Computed values

* Gd3ScO6 (Cmc21): HSE06 hybrid DFT free path beyond which half of the heat is carried at 300 K by the Boltzmann equation in HSE06 44.0 nm, share of the heat-carrying phonons' scattering that is by four-phonon collisions at 300 K by the Boltzmann equation in HSE06 9.0 %
* C15 HfNi2 (Fd-3m): Eliashberg theory (on r2SCAN's linear response, with PBEsol's spin-orbit correction) product of λ and the phonons' mean square energy in r2SCAN, with any correction for spin-orbit coupling 90 meV², logarithmic mean energy of the phonons that couple in r2SCAN, with any correction for spin-orbit coupling 6.8 meV
* IrRuCa2O6 (C2/m): r2SCAN meta-GGA formation energy -1.98 eV per atom
* SnMgP2 (I-42d): Boltzmann equation in the hybrid HSE06 share of the lattice thermal conductivity that is tunnelling between modes at 300 K by the Boltzmann equation in HSE06 1.00 %, ratio of the best direction's lattice thermal conductivity to the worst's at 300 K by the Boltzmann equation in HSE06 1.17, lattice thermal conductivity in its worst direction at 300 K by the Boltzmann equation in HSE06 19.15 W/(m K), mean width of the phonons, as a share of their frequency, at 300 K by the Boltzmann equation in HSE06 0.70 %, mean lattice thermal conductivity in HSE06 at 300 K 20.2 W/(m K)
* LaBaSb (I4/mmm): r2SCAN meta-GGA formation energy -1.08 eV per atom
* 2H-ZnS: HSE06 hybrid DFT lattice thermal conductivity in its best direction at 300 K by the Boltzmann equation in HSE06 36.62 W/(m K)
* CdHf2N (Cmcm): r2SCAN meta-GGA net magnetic moment 0.00 μB per atom
* MnAs2Se4 (C2/m): r2SCAN+rVV10 shear modulus 13 GPa, Young's modulus 34 GPa
* BaSi4O9 (P-6c2): r2SCAN+rVV10 calculated band gap 4.98 eV
* Gd2Ni2O5 (Cc): r2SCAN+U net magnetic moment 0.00 μB per atom
* SrAl2As2O7 (R32): a fit to the RPA's screening (on r2SCAN's bands) inverse range of the screening 1.31 Å⁻¹
* VSc3O (P4/mmm): r2SCAN meta-GGA formation energy -1.22 eV per atom
* SbSeI (Pnma), (001) facet: r2SCAN+rVV10 surface energy 0.27 J/m²
* CaPtO3 (Cmcm): HSE06 hybrid DFT calculated least direct gap 3.22 eV
* MgCu2GeTe4 (I-42m), (110) facet: r2SCAN+rVV10 (remark: may be polar) surface energy 0.55 J/m²
* CaAl9HfO18B (P63/m): r2SCAN meta-GGA lattice thermal conductivity along a at 300 K by the Boltzmann equation in r2SCAN 4.13 W/(m K), lattice thermal conductivity along b at 300 K by the Boltzmann equation in r2SCAN 4.13 W/(m K), lattice thermal conductivity along c at 300 K by the Boltzmann equation in r2SCAN 7.89 W/(m K), free path beyond which half of the heat is carried at 300 K by the Boltzmann equation in r2SCAN 26.5 nm, mean lattice thermal conductivity with one isotope of each element at 300 K by the Boltzmann equation in r2SCAN 5.48 W/(m K), share of the heat-carrying phonons' scattering that is by four-phonon collisions at 300 K by the Boltzmann equation in r2SCAN 8.2 %
* PtTe2 (P-3m1): r2SCAN+D4 bulk modulus 54 GPa
* ordered In0.5Al0.5Sb (P-4m2), temperature: 300: HSE06 hybrid DFT lattice thermal conductivity in its best direction at 300 K by the Boltzmann equation in HSE06 19.57 W/(m K), mean lattice thermal conductivity with one isotope of each element at 300 K by the Boltzmann equation in HSE06 18.29 W/(m K), share of the heat-carrying phonons' scattering that is by four-phonon collisions at 300 K by the Boltzmann equation in HSE06 15.2 %, free path beyond which half of the heat is carried at 300 K by the Boltzmann equation in HSE06 249.4 nm, lattice thermal conductivity along a at 300 K by the Boltzmann equation in HSE06 19.57 W/(m K), lattice thermal conductivity along b at 300 K by the Boltzmann equation in HSE06 19.57 W/(m K)
* MoLaO3 (Pnma): a symmetry test for piezoelectricity largest coupling of a longitudinal thickness vibration 0.0 %, largest longitudinal piezoelectric strain coefficient 0.0 pC/N, size of the longitudinal piezoelectric coefficient d along c 0.0 pC/N, largest longitudinal piezoelectric stress coefficient 0.00 C/m², largest transverse coefficient e31,f of a clamped film 0.00 C/m², largest longitudinal piezoelectric voltage coefficient 0.0 mV m/N
* PdNdI (P-3m1): r2SCAN+rVV10 formation energy -1.18 eV per atom
* LiAlSe2 (Pna21): r2SCAN meta-GGA lattice thermal conductivity in its best direction at 300 K by the Boltzmann equation in r2SCAN 9.78 W/(m K)
* La2MgTiO6 (P21/c): r2SCAN+rVV10 highest vibration at Γ, without the longitudinal shift 722 cm⁻¹, strongest Raman line between 700 and 1400 cm⁻¹ 722 cm⁻¹, scattering efficiency of the strongest Raman line between 700 and 1400 cm⁻¹ 110.1 10⁻⁹ per cm and steradian, share of the strongest Raman line between 700 and 1400 cm⁻¹ in the spectrum's area 13 %, scattering efficiency of all the Raman lines between 700 and 1400 cm⁻¹, longitudinal ones aside 110.4 10⁻⁹ per cm and steradian [measured: highest zone-centre phonon 722.2 cm⁻¹ (powder, Raman)]
* MgPb2O5 (Cmcm): r2SCAN meta-GGA net magnetic moment 0.00 μB per atom
* NbSr2N3 (C2/c): r2SCAN+rVV10 net magnetic moment 0.00 μB per atom